Cr₂RbCl₅ (Cmmm); r2SCAN+U+rVV10; highest magnetic moment on any atom 3.41 μB; saturation magnetic polarisation Js 0.00 T; energy of the lowest non-ferromagnetic order relative to the ferromagnetic state -56 meV per magnetic atom
Cu2O3 (R-3c); DFT-r2SCAN; highest magnetic moment on any atom 0.83 μB; saturation magnetic polarisation Js 0.00 T; energy of the lowest non-ferromagnetic order relative to the ferromagnetic state -132.6 meV per magnetic atom
V₄Ba₃O₁₂ (Cmm2); r2SCAN+U; highest magnetic moment on any atom 0.65 μB; saturation magnetic polarisation Js 0.00 T; energy of the lowest non-ferromagnetic order relative to the ferromagnetic state -31 meV per magnetic atom
RbIrCl6 (R-3m); r2SCAN+rVV10; highest magnetic moment on any atom 0.83 μB; saturation magnetic polarisation Js 0.00 T; energy of the lowest non-ferromagnetic order relative to the ferromagnetic state -34 meV per magnetic atom
FeZr₂Hf₃Sb₃ (P6̄2m); r2SCAN+rVV10; highest magnetic moment on any atom 2.17 μB; saturation magnetic polarisation Js 0.00 T; Fermi-level spin polarization magnitude 0.0 %; energy of the lowest non-ferromagnetic order relative to the ferromagnetic state -28.9 meV per magnetic atom
Be₃FeMn₂ (R3̄m); DFT-PBE; highest magnetic moment on any atom 2.28 μB; saturation magnetic polarisation Js 0.00 T; Fermi-level spin polarization magnitude 0.0 %; energy of the lowest non-ferromagnetic order relative to the ferromagnetic state -77 meV per magnetic atom
EuTiO3 (I4/mcm); DFT-HSE06; highest magnetic moment on any atom 6.77 μB; saturation magnetic polarisation Js 0.00 T; energy of the lowest non-ferromagnetic order relative to the ferromagnetic state -1 meV per magnetic atom [expt.: saturation moment per atom = 1.346 μB (perovskite, slightly tetragonal at low temperature, powder, SQUID magnetometry)]
Ca₂N₃ (R3̄m); DFT-PBE; highest magnetic moment on any atom 0.09 μB; saturation magnetic polarisation Js 0.09 T; Fermi-level spin polarization magnitude 5 %; energy of the lowest non-ferromagnetic order relative to the ferromagnetic state 3 meV per magnetic atom
IrNiCo₂Fe₄ (P4/mmm); DFT-r2SCAN; highest magnetic moment on any atom 3.23 μB; saturation magnetic polarisation Js 2.16 T; Fermi-level spin polarization magnitude 70 %; energy of the lowest non-ferromagnetic order relative to the ferromagnetic state 34 meV per magnetic atom
infinite-layer CuSrO₂ (P4/mmm); DFT-HSE06; highest magnetic moment on any atom 0.64 μB; saturation magnetic polarisation Js 0.00 T
NaLa2OsO6 (P21/c); DFT-PBE; highest magnetic moment on any atom 1.30 μB; saturation magnetic polarisation Js 0.00 T; energy of the lowest non-ferromagnetic order relative to the ferromagnetic state -19 meV per magnetic atom
B2 MgCe; DFT-PBE; highest magnetic moment on any atom 0.97 μB; saturation magnetic polarisation Js 0.00 T; Fermi-level spin polarization magnitude 0.0 %; energy of the lowest non-ferromagnetic order relative to the ferromagnetic state -43 meV per magnetic atom [expt.: ordered moment = 1.85 μB (CsCl type, for Ce, 4.2 K)]